DFT results

With DFT-LDA, we obtain for CsCl-type CaCd a calculated band gap of 0.00 eV. Calculations on the (010) surface of ordered Zr0.5Ti0.5Si (P21/m, no. 11) (7.4 Å film) with PW91+SOC yield a calculated band gap of 0.00 eV. With r²SCAN, we obtain for the (11-20) surface of RuNiAl6 (P-6m2, no. 187) (8.4 Å film) a calculated band gap of 0.00 eV. Calculations on the (100) surface of Al6P3Sb2As (C2, no. 5) (12.3 Å film) with HSE06@PBE yield a calculated band gap of 1.51 eV. Calculations on PbAs2O6 (P-31m, no. 162) with LDA (VWN) yield a calculated band gap of 2.05 eV. Calculations on the (11-20) surface of GaAl4P5 (R3m) (5.8 Å film) with GGA-PBE yield a calculated band gap of 0.49 eV. Calculations on the (10-10) surface of wurtzite AlAs (P63mc, no. 186) (13.9 Å film) with GGA-PBEsol yield a calculated band gap of 1.40 eV. As measured, bulk AlAs (F-43m) has a band gap of 2.2 eV (0 K). With HSEsol, we obtain for zinc-blende InSb (F-43m) a calculated band gap of 0.00 eV. Experiment gives it a band gap of 0.17 eV (ZnS type, 298 K). With HSE, we obtain for the (110) surface of rock-salt PbTe (Fm-3m, no. 225) (4.6 Å film) a calculated band gap of 1.60 eV. In the lab, bulk PbTe (Fm-3m) shows a band gap of 0.31 eV (direct). With r²SCAN, we obtain for the (11-20) surface of Nb2SC MAX phase (P63/mmc) (4.9 Å film) a calculated band gap of 0.00 eV. When bulk Nb2SC (P63/mmc) is measured, the band gap is 0 eV (a metal, no gap). With HSEsol, we obtain for the (10-10) surface of WTeO6 (R-3, no. 148) (4.4 Å film) a calculated band gap of 2.55 eV. With HSE06@PBE, we obtain for the (010) surface of AlBN2 (Pmc21, no. 26) (10.0 Å film) a calculated band gap of 3.29 eV. With HSE06@PBE, we obtain for the (110) surface of Na2HgO2 (I4/mmm, no. 139) (4.9 Å film) a calculated band gap of 3.51 eV. Calculations on zircon (ZrSiO4) with PBEsol0 yield a calculated band gap of 7.27 eV. When it is measured, the band gap is 7.1 eV (estimate from synchrotron-excited luminescence spectra). With HSE06@PBE, we obtain for the (10-10) surface of wurtzite AlN (P63mc) (8.1 Å film) a calculated band gap of 3.75 eV. When bulk AlN (2H, P63mc) is measured, the band gap is 6.2 eV (300 K). With HSE, we obtain for Li3PSe2S2 (Fmm2, no. 42) a calculated band gap of 3.41 eV. Calculations on the (110) surface of WGeSi (I4mm, no. 107) (11.5 Å film) with vdW-DF yield a calculated band gap of 0.00 eV. With optB88-vdW, we obtain for the (100) surface of RuNiSi2 (P21, no. 4) (9.1 Å film) a calculated band gap of 0.00 eV. With GGA-PBEsol, we obtain for CrGaS2Br2 (Pmm2, no. 25) a calculated band gap of 0.33 eV. Calculations on the (111) surface of NaTl-type LiCd (11.6 Å film) with GGA-PBE yield a calculated band gap of 0.00 eV. Calculations on a sheet of 4H-SnS2 (P63mc) (3 layers) with HSE06@PBE yield a calculated band gap of 2.12 eV. In experiments on bulk SnS2 (4-layer polytype, P63mc), the band gap is 2.22 eV (optical absorption). With GGA-PBEsol, we obtain for the (100) surface of CsRbO2 (Imm2) (10.5 Å film) a calculated band gap of 0.97 eV. With r²SCAN+D3(BJ), we obtain for Ge2N2O (Cmc21, no. 36) a calculated band gap of 3.37 eV. With GGA-PBE, we obtain for the (11-20) surface of 2H-SiC (P63mc, no. 186) (9.2 Å film, hydrogen-capped) a calculated band gap of 2.85 eV. In experiments on bulk SiC (2H, P63mc), the band gap is 3.3 eV (298 K, indirect, approximate).